{"compound": "L12 LaTl3", "space_group": "Pm-3m", "method": "PBEsol", "mean atomic volume [Å³/atom]": 27.5}
{"compound": "CdZnTe2", "space_group": "P3m1", "method": "Stillinger-Weber (force field)", "mean atomic volume [Å³/atom]": 31.0}
{"compound": "L12 Cu₃Pd", "experimental value": "volume = 12.56 Å³/atom (diffraction)", "method": "MEAM (force field)", "mean atomic volume [Å³/atom]": 12.0}
{"compound": "CdMg₂O₄Zn", "space_group": "P3m1, trigonal", "method": "MACE-MPA-0 (machine-learned potential)", "mean atomic volume [Å³/atom]": 13.3}
{"compound": "As₂GeOSi", "space_group": "P2₁, monoclinic", "method": "PBE+D3", "mean atomic volume [Å³/atom]": 20.8}
{"compound": "Bi₂GeTe₄", "space_group": "R3̄m, rhombohedral", "experimental value": "volume = 29.61 Å³/atom (diffraction)", "method": "LDA", "mean atomic volume [Å³/atom]": 31.0}
{"compound": "β-F₂Sn", "space_group": "P2₁2₁2₁, orthorhombic", "experimental value": "volume = 18.11 Å³/atom (diffraction)", "method": "PET-OMat-S (machine-learned potential)", "mean atomic volume [Å³/atom]": 19.4}
{"compound": "CuAu-ordered Ga2SbAs", "space_group": "P-4m2", "method": "PBE+D3(BJ)", "mean atomic volume [Å³/atom]": 26.1}
{"compound": "Bi₄SSe₂Te₃", "space_group": "Pm, monoclinic", "method": "optB88-vdW", "mean atomic volume [Å³/atom]": 32.0}
{"compound": "AlGaSb2", "space_group": "P-4m2", "method": "PET-OMat-S (machine-learned potential)", "mean atomic volume [Å³/atom]": 30.1}
{"compound": "MgO₂Pb", "space_group": "P4/nmm, tetragonal", "method": "SevenNet-l3i5+D3(BJ) (machine-learned potential)", "mean atomic volume [Å³/atom]": 15.1}
{"compound": "HfS₄Ti", "space_group": "C2/c, monoclinic", "method": "PET-OMat-S+D3(BJ) (machine-learned potential)", "mean atomic volume [Å³/atom]": 19.9}
{"compound": "In2Ga3AlSb5As", "space_group": "Cm", "method": "r2SCAN", "mean atomic volume [Å³/atom]": 29.9}
{"compound": "AuNi₂Sn", "space_group": "Fm3̄m, cubic", "method": "PBE", "mean atomic volume [Å³/atom]": 14.9}
{"compound": "KRbCrF6", "space_group": "F-43m", "method": "LAK", "mean atomic volume [Å³/atom]": 15.5}
{"compound": "S₂SeZn₃", "space_group": "Imm2, orthorhombic", "method": "PBEsol+D3(BJ)", "mean atomic volume [Å³/atom]": 20.2}
{"compound": "Ge₃Ni₂PdPtSi", "space_group": "Pm, monoclinic", "method": "PBEsol", "mean atomic volume [Å³/atom]": 14.3}
{"compound": "Cd₂Cl₆Hg", "space_group": "C2/m, monoclinic", "method": "PET-OMat-S+D3(BJ) (machine-learned potential)", "mean atomic volume [Å³/atom]": 25.5}
{"compound": "N₃NbTa₂", "space_group": "P6̄2m, hexagonal", "method": "SevenNet-0 (machine-learned potential)", "mean atomic volume [Å³/atom]": 11.6}
{"compound": "Al₄CuO₈Zn", "space_group": "F4̄3m, cubic", "method": "SevenNet-0 (machine-learned potential)", "mean atomic volume [Å³/atom]": 9.8}
{"compound": "MgZnO2", "space_group": "R3m", "method": "PBE", "mean atomic volume [Å³/atom]": 12.3}
{"compound": "BrClNa₂", "space_group": "P4/mmm, tetragonal", "method": "SevenNet-l3i5 (machine-learned potential)", "mean atomic volume [Å³/atom]": 25.4}
{"compound": "AsFe₆Ni₂P₃", "space_group": "Pm, monoclinic", "method": "PBEsol", "mean atomic volume [Å³/atom]": 10.9}
{"compound": "vacancy-ordered double perovskite Cl₆Cs₂Te", "experimental value": "volume = 31.65 Å³/atom (diffraction)", "method": "r2SCAN+SOC", "mean atomic volume [Å³/atom]": 32.8}
{"compound": "ScSbSeTe2", "space_group": "Cm", "method": "PBE+D3(BJ)", "mean atomic volume [Å³/atom]": 26.6}
{"compound": "baddeleyite-type O₂Ti", "space_group": "P2₁/c, monoclinic", "experimental value": "volume = 8.68 Å³/atom (diffraction)", "method": "PBEsol", "mean atomic volume [Å³/atom]": 9.5}
{"compound": "MgAl", "space_group": "R-3m", "method": "PBE", "mean atomic volume [Å³/atom]": 19.5}
{"compound": "Al₈InPb₃", "space_group": "P3̄m1, trigonal", "method": "LDA", "mean atomic volume [Å³/atom]": 20.6}
{"compound": "Au₂I₂P₃Te", "space_group": "Pm, monoclinic", "method": "optB88-vdW", "mean atomic volume [Å³/atom]": 26.6}
{"compound": "NaCl-type BrLi", "experimental value": "volume = 20.81 Å³/atom (diffraction)", "method": "RPBE+D3", "mean atomic volume [Å³/atom]": 20.8}
{"compound": "β-BMn", "experimental value": "volume = 8.58 Å³/atom (diffraction)", "method": "SevenNet-0 (machine-learned potential)", "mean atomic volume [Å³/atom]": 8.3}
{"compound": "K2NiF4-type FeO₄Sr₂", "method": "PET-OMat-S (machine-learned potential)", "mean atomic volume [Å³/atom]": 13.6}